Computed values

1. TaSi2 (space group I4/mmm): PBE+SOC near-Fermi-level density of states (DOS, window half-width ≈ 0.2 eV) 0.272 states/eV per atom, average Fermi velocity 7.533 10⁵ m/s
2. HfTiW2Mo2 (space group Imm2), +2% (001) biaxial strain: WC near-Fermi-level density of states (DOS, window half-width ≈ 0.2 eV) 0.508 states/eV per atom, E_strain 11.98 meV atom⁻¹, ⟨σ∥⟩ (tension positive) 5.314 GPa
3. TaMoS4, atomically thin sheet, uniaxial strain of +0.5% in the sheet plane, transverse to the shortest primitive vector: PBE+SOC near-Fermi-level density of states (DOS, window half-width ≈ 0.2 eV) 0.449 states/eV per atom
4. SnPbGe2 (space group P-4m2), under uniaxial strain of +1.5% in the [100] direction: LDA near-Fermi-level density of states (DOS, window half-width ≈ 0.2 eV) 0.069 states/eV per atom, E_strain 1.464 meV atom⁻¹, σ (uniaxial, tension positive) 1.123 GPa
5. Cu3Au-type TaIr3: vdW-DF-cx near-Fermi-level density of states (DOS, window half-width ≈ 0.2 eV) 0.362 states/eV per atom, average Fermi velocity 6.175 10⁵ m/s, Voigt–Reuss–Hill shear modulus 227.4 GPa, polycrystalline Young's modulus (Hill) 563.5 GPa, C11 579.8 GPa, C12 249.9 GPa
6. Pt2Al3 (space group P-3m1), 15 GPa: r2SCAN near-Fermi-level density of states (DOS, window half-width ≈ 0.2 eV) 0.155 states/eV per atom, melting temperature 1848 K [lab value: Pt2Al3 (P-3m1) at ambient pressure: melting point 1800 K (thermal analysis)]
7. CuBiSe2 (space group Pmmn), +0.8% biaxial strain in the (010) plane: PBE+D3(BJ) near-Fermi-level density of states (DOS, window half-width ≈ 0.2 eV) 0.228 states/eV per atom, E_strain 0.674 meV atom⁻¹
8. Pd4V2Si3 (space group Amm2): r2SCAN+rVV10 near-Fermi-level density of states (DOS, window half-width ≈ 0.2 eV) 0.417 states/eV per atom
9. AgBSi (space group P63/mmc): PBE near-Fermi-level density of states (DOS, window half-width ≈ 0.2 eV) 0.175 states/eV per atom
10. CuSn4 (space group Ccce), +1% (001) biaxial strain: PBE (remark: doubtful) near-Fermi-level density of states (DOS, window half-width ≈ 0.2 eV) 0.434 states/eV per atom
11. Gd2CuO4 (space group I4/mmm), -3% (001) biaxial strain: PBE (remark: doubtful) near-Fermi-level density of states (DOS, window half-width ≈ 0.2 eV) 0.096 states/eV per atom, electron spin polarization in an energy window around EF 5.45 %
12. CaMnPb2 (space group I4/mmm): PBEsol (remark: not the ground state) near-Fermi-level density of states (DOS, window half-width ≈ 0.2 eV) 0.784 states/eV per atom, electron spin polarization in an energy window around EF -27.77 %, highest spin magnetic moment among all atomic sites 3.847 Bohr magnetons
13. ZrPdSi4 (space group Amm2): PBEsol near-Fermi-level density of states (DOS, window half-width ≈ 0.2 eV) 0.513 states/eV per atom
14. InVCSn (space group P3m1): r2SCAN near-Fermi-level density of states (DOS, window half-width ≈ 0.2 eV) 0.488 states/eV per atom, average Fermi velocity 4.119 10⁵ m/s, electron spin polarization in an energy window around EF 38.29 %, highest spin magnetic moment among all atomic sites 1.685 Bohr magnetons
15. WMoP3As (space group Cm): r2SCAN near-Fermi-level density of states (DOS, window half-width ≈ 0.2 eV) 0.165 states/eV per atom
16. CuCo2MnGe2 (space group P-3m1), +4.5% shear, axes [1-100] and [0001]: PBEsol near-Fermi-level density of states (DOS, window half-width ≈ 0.2 eV) 0.791 states/eV per atom, electron spin polarization in an energy window around EF -17.93 %, highest spin magnetic moment among all atomic sites 2.814 Bohr magnetons, E_strain 2.384 meV atom⁻¹, shear stress 1.462 GPa